With r²SCAN, we obtain for Ga7Al(BF4)8 in #121 a ρ of 2.71 g/cm3, an energy above the lowest-energy combination of other phases of 135 meV atom⁻¹ and a cohesive energy of 4.66 eV/atom.

With r2SCAN+rVV10, we obtain for Ta2N in P-31m a ΔEf of -1.09 eV/atom. Experimentally, Ta2N (P-31m) has a formation enthalpy of -270.7 kJ/mol (298.15 K, combustion bomb calorimetry).

With HSE06, we obtain for NaSbTe2 in #166 a calculated minimum direct band gap of 1.45 eV. When NaSbTe2 (alloy, Fm-3m) is measured, the band gap is 0.47 eV.

Calculations on Pd4H3 in #166 with r2SCAN+rVV10 yield an elastic shear modulus of 41 GPa and a modulus of elasticity in tension of 113 GPa.

With r2SCAN+rVV10, we obtain for SrBi2 in #11 a ΔEf of -0.72 eV/atom.

With DD-RSH-CAM with spin-orbit coupling, we obtain for cubic SrZrO3 a calculated bandgap of 6.14 eV.

With a hydrogen-like model (on r2SCAN's band mass), we obtain for B on Si's site in diamond cubic Si in Fd-3m (remark: a hydrogen-like estimate) an acceptor level above the VBM of 0.05 eV and a distance of the deepest charge transition level from the closer band edge of 0.05 eV.

Calculations on the (121) surface of Zr3Ni4Ge4 in Immm (no spin) with r²SCAN yield a surface energy γ of 1.64 J/m².

Calculations on Mg3MoN4 in Pmn21 (start: r²SCAN) with GW (G₀W₀@r2SCAN) yield a calculated bandgap of 4.83 eV.

With r2SCANh, we obtain for Y3CuSiS7 in #173 a ΔEf of -1.81 eV/atom.

Calculations on perovskite SrFeO3 with BEEF-vdW yield a largest local moment of 2.81 Bohr magnetons, a magnetisation μ0M of 0.72 T, a magnitude of the spin polarisation P at the Fermi energy of 21 % and a magnetic energy difference ΔE = E_other − EFM (lowest-energy other order) of 64 meV per magnetic atom. Experimentally, SrFeO3 (Pm-3m) has an ordered moment of 2.7 μB (cubic perovskite, for Fe, 77 K, stoichiometric, helical order) and a saturation moment per atom of 0.7 μB (in a saturating field, 4 K, pulsed-field magnetization along [111]).

Calculations on the (021) surface of AgTe5 in Cmcm with r2SCAN+rVV10 yield a WF of 4.71 eV.

Calculations on YCu4Si2 in #136 with r²SCAN yield a net magnetization of 0.00 μB/atom.

Calculations on the (10-10) surface of Ca2IrO4 in P-62m with r²SCAN yield a H adsorption energy (r2SCAN) of -1.35 eV.

With HSE06, we obtain for BeAl2SiN4 in I-42m a net magnetization of 0.00 μB/atom.

Calculations on AlSiTe in #166 with r²SCAN yield a mean atomic volume of 28.0 Å³/atom.

With a learned potential (on structures that it relaxed and DFT didn't), we obtain for Ba2Hf7O16 in #148 (ion: O, by: vacancy, directions: 3) a 3D percolation barrier for oxygen vacancy hopping, computed with a machine-learning force field (MLFF) of 2.80 eV.

With HSE06, we obtain for Zn4TeSe3 in #160 a calculated bandgap of 1.48 eV.

Calculations on the lithium interstitial in Ti2CN in #166 with r²SCAN yield a binding energy (BE) of one additional Li atom of -3.82 eV, an insertion voltage for a single Li atom of -3.82 V, a relaxation volume of one Li interstitial of 8.5 Å3 and a change in total magnetization of the cell upon insertion of one Li atom of 0.00 Bohr magnetons.

Calculations on Li2TeS3 in #14 with HSE06 yield a calculated bandgap of 1.62 eV. Experiment gives Li2TeS3 (P21/c) a band gap of 1.95 eV (powder, diffuse reflectance).

Calculations on Ti5Bi in #65 with r2SCAN+rVV10 yield a mean atomic volume of 18.4 Å³/atom.

Calculations on Ga7AlMo8O32 in Fmm2 with r2SCAN+U yield an elastic shear modulus of 107 GPa and a modulus of elasticity in tension of 276 GPa.

With r²SCAN, we obtain for the (12-1) surface of Hf2TiO6 in P21/c a surface energy γ of 1.44 J/m².

With r²SCAN, we obtain for the (001) surface of As2Se5 in P-1 an ionization potential (IP) of 5.75 eV.